Calculated properties

According to the learned potential PET-MAD, at its own relaxed structure and not DFT's, CaRuSiSe5 (C2/c) has a V0 (MLIP-relaxed structure) of 23.55 Å³ per atom, a formation energy from a machine learning potential at its own optimized geometries of -0.753 eV per atom and a machine-learned force field energy above the hull of competing phases at MLFF-optimised geometries of 231 meV per atom.
According to the learned potential PET-MAD, at its own relaxed structure and not DFT's, Ir3O4F2 (Cmmm) has a V0 (MLIP-relaxed structure) of 12.85 Å³ per atom, a formation energy from a machine learning potential at its own optimized geometries of -0.987 eV per atom and a machine-learned force field energy above the hull of competing phases at MLFF-optimised geometries of 108 meV per atom.
According to the learned potential PET-MAD, at its own relaxed structure and not DFT's, claudetite As2O3 (P21/c) has a V0 (MLIP-relaxed structure) of 17.81 Å³ per atom, a formation energy from a machine learning potential at its own optimized geometries of -1.245 eV per atom and a machine-learned force field energy above the hull of competing phases at MLFF-optimised geometries of 13 meV per atom. Experiment gives As2O3 (P21/c) a volume of 15.41 Å³/atom (diffraction) and a formation enthalpy of -664 kJ/mol (monoclinic, 298.15 K).
At the the learned potential PET-MAD, at its own relaxed structure and not DFT's level, Nb2SeO7 (C2) shows a V0 (MLIP-relaxed structure) of 15.56 Å³ per atom, a formation energy from a machine learning potential at its own optimized geometries of -2.208 eV per atom and a machine-learned force field energy above the hull of competing phases at MLFF-optimised geometries of 28 meV per atom.
At the the learned potential PET-MAD, at its own relaxed structure and not DFT's level, monoclinic NO2 (P21/c) shows a V0 (MLIP-relaxed structure) of 13.46 Å³ per atom, a formation energy from a machine learning potential at its own optimized geometries of -0.177 eV per atom and a machine-learned force field energy above the hull of competing phases at MLFF-optimised geometries of -52 meV per atom. Experiment gives it a volume of 13.54 Å³/atom (228 K, diffraction).
According to the learned potential PET-MAD, at its own relaxed structure and not DFT's, Sr3RuSb3 (P-1) has a V0 (MLIP-relaxed structure) of 35.88 Å³ per atom, a formation energy from a machine learning potential at its own optimized geometries of -0.877 eV per atom and a machine-learned force field energy above the hull of competing phases at MLFF-optimised geometries of 132 meV per atom.
At the the learned potential PET-MAD, at its own relaxed structure and not DFT's level, TaO (Pm-3m) shows a V0 (MLIP-relaxed structure) of 12.33 Å³ per atom, a formation energy from a machine learning potential at its own optimized geometries of -2.131 eV per atom and a machine-learned force field energy above the hull of competing phases at MLFF-optimised geometries of 42 meV per atom. Measurements on TaO (Fm-3m) find a volume of 10.81 Å³/atom (diffraction).
According to the learned potential PET-OMATPES, at its own relaxed structure and not DFT's, Fe3As2 (C2/m) has a V0 (MLIP-relaxed structure) of 14.35 Å³ per atom, a formation energy from a machine learning potential at its own optimized geometries of -0.019 eV per atom and a machine-learned force field energy above the hull of competing phases at MLFF-optimised geometries of 72 meV per atom.
According to the learned potential PET-OMATPES, at its own relaxed structure and not DFT's, Ta7V3N12 (P-62m) has a V0 (MLIP-relaxed structure) of 10.55 Å³ per atom, a formation energy from a machine learning potential at its own optimized geometries of -1.240 eV per atom and a machine-learned force field energy above the hull of competing phases at MLFF-optimised geometries of 56 meV per atom.
According to the learned potential PET-MAD, at its own relaxed structure and not DFT's, rutile HfO2 has a V0 (MLIP-relaxed structure) of 12.53 Å³ per atom, a formation energy from a machine learning potential at its own optimized geometries of -3.768 eV per atom and a machine-learned force field energy above the hull of competing phases at MLFF-optimised geometries of 42 meV per atom. As measured, HfO2 (P21/c) has a volume of 11.53 Å³/atom (diffraction). As measured, HfO2 (phase not stated) has a formation enthalpy of -1147.7 kJ/mol.
According to the learned potential PET-MAD, at its own relaxed structure and not DFT's, BaCu3SbO5 (P-1) has a V0 (MLIP-relaxed structure) of 13.84 Å³ per atom, a formation energy from a machine learning potential at its own optimized geometries of -1.346 eV per atom and a machine-learned force field energy above the hull of competing phases at MLFF-optimised geometries of 120 meV per atom.
According to the learned potential PET-OMATPES, at its own relaxed structure and not DFT's, Ti2TaVN6 (P-4m2) has a V0 (MLIP-relaxed structure) of 10.65 Å³ per atom, a formation energy from a machine learning potential at its own optimized geometries of -1.256 eV per atom and a machine-learned force field energy above the hull of competing phases at MLFF-optimised geometries of 125 meV per atom.
At the the learned potential PET-OMATPES, at its own relaxed structure and not DFT's level, MoNi2ZnP3 (Pnma) shows a V0 (MLIP-relaxed structure) of 13.74 Å³ per atom, a formation energy from a machine learning potential at its own optimized geometries of -0.317 eV per atom and a machine-learned force field energy above the hull of competing phases at MLFF-optimised geometries of 192 meV per atom.
According to the learned potential PET-MAD, at its own relaxed structure and not DFT's, Mg3N2 (C2/m) has a V0 (MLIP-relaxed structure) of 12.34 Å³ per atom, a formation energy from a machine learning potential at its own optimized geometries of -0.817 eV per atom and a machine-learned force field energy above the hull of competing phases at MLFF-optimised geometries of 107 meV per atom. In experiments on Mg3N2 (Ia-3), the formation enthalpy is -461.1 kJ/mol, or -0.9558 eV/atom (298 K).
According to the learned potential PET-MAD, at its own relaxed structure and not DFT's, TaNbGe2As6 (C2) has a V0 (MLIP-relaxed structure) of 21.05 Å³ per atom, a formation energy from a machine learning potential at its own optimized geometries of -0.124 eV per atom and a machine-learned force field energy above the hull of competing phases at MLFF-optimised geometries of 236 meV per atom.
According to the learned potential PET-MAD, at its own relaxed structure and not DFT's, BaSn2O5 (Pbam) has a V0 (MLIP-relaxed structure) of 14.94 Å³ per atom, a formation energy from a machine learning potential at its own optimized geometries of -2.193 eV per atom and a machine-learned force field energy above the hull of competing phases at MLFF-optimised geometries of 49 meV per atom.